Calculated properties

Task: estimate the DFT-HSE06 result for CuSbS in Pnma.
Answer: cell volume per atom 22.9 Å³/atom

Q: What does DFT (LDA) give for AuAlSe2 in #84?
A: The cell volume per atom is 25.7 Å³/atom.

Q: What does r2SCAN+D4 give for α-rhombohedral B (+1.2% biaxial strain in the (0001) plane)?
A: The cell volume per atom is 7.3 Å³/atom.
When unstrained B (R-3m) is measured, the volume is 7.32 Å³/atom (diffraction).

Q: What does DFT (LDA) give for CuAlTe2 in Pm (at 0.5 GPa)?
A: The cell volume per atom is 24.0 Å³/atom.

Q: What does r2SCAN+D3(BJ) give for NaAgF2 in #11 (+1% uniaxial strain along [100])?
A: The cell volume per atom is 13.1 Å³/atom.

Q: What does vdW-DF3-opt1 give for Zr2HgN in #63?
A: The cell volume per atom is 16.6 Å³/atom.

Task: estimate the HISS result for YCoIn2 in #63.
Answer: cell volume per atom 20.2 Å³/atom

Task: estimate the PET-OMAD-S (machine-learned potential) result for CsCl-type HfRh.
Answer: cell volume per atom 16.9 Å³/atom
Measurements on it find a volume of 16.80 Å³/atom (diffraction).

Task: estimate the DFT-r2SCAN result for Cu2SiSe3 in #36.
Answer: cell volume per atom 20.7 Å³/atom

Task: estimate the DFT-r2SCAN result for spinel ZnGa2O4 in Fd-3m (+1.5% uniaxial strain along [110]).
Answer: cell volume per atom 10.4 Å³/atom

Task: estimate the PET-OMAD-S (machine-learned potential) result for SrPb3S4 in #166 (-0.5% uniaxial strain along [1-100]).
Answer: cell volume per atom 26.0 Å³/atom

Q: What does TM give for V3Mo2 in #166 (-0.75% uniaxial strain along [0001])?
A: The cell volume per atom is 14.1 Å³/atom.

Q: What does HSEsol give for SnGe in #53 (+2% uniaxial strain along [010])?
A: The cell volume per atom is 28.1 Å³/atom.

Q: What does SevenNet-0 (machine-learned potential) give for SrScAgSe3 in #63?
A: The cell volume per atom is 24.3 Å³/atom.

Q: What does r2SCAN+SOC give for Mg2PdPtH8 in C2/m?
A: The cell volume per atom is 9.3 Å³/atom.

Q: What does rev-vdW-DF2 give for BeTe in P-3m1?
A: The cell volume per atom is 23.5 Å³/atom.

Task: estimate the DFT-PBEsol result for Fr2NaGaCl6 in #225.
Answer: cell volume per atom 27.8 Å³/atom

Task: estimate the DFT-PBEsol result for Pt5Cd in P4/mmm.
Answer: cell volume per atom 15.5 Å³/atom

Task: estimate the DFT-r2SCAN result for NaInSeTe in #160.
Answer: cell volume per atom 35.0 Å³/atom

Q: What does AM05+SOC give for antiperovskite Ca3SnO in Pm-3m?
A: The cell volume per atom is 22.0 Å³/atom.
Experiment gives it a volume of 22.59 Å³/atom (diffraction).

Q: What does DFT-r2SCAN give for Ni5AuSn6 in #148 (at 12 GPa)?
A: The cell volume per atom is 16.5 Å³/atom.

Q: What does SCAN give for SrPd2As2 in I4/mmm?
A: The cell volume per atom is 19.7 Å³/atom.

Task: estimate the SevenNet-0 (machine-learned potential) result for AlGaSe5 in #82.
Answer: cell volume per atom 26.5 Å³/atom

Task: estimate the DFT-r2SCAN result for CsK2Al3Bi3H3 in #146.
Answer: cell volume per atom 27.9 Å³/atom